Computed values

We ran PET-MAD-S 1.6+D3(BJ) (machine-learned potential) on zinc-blende hafnium(IV) carbide and found that its mean atomic volume is 16 Å^3/atom.
We ran PBE+SOC on AlB2-type TiB2 in P6/mmm and found that its mean atomic volume is 9 Å^3/atom. As measured, it has a volume of 8.59 Å³/atom (diffraction).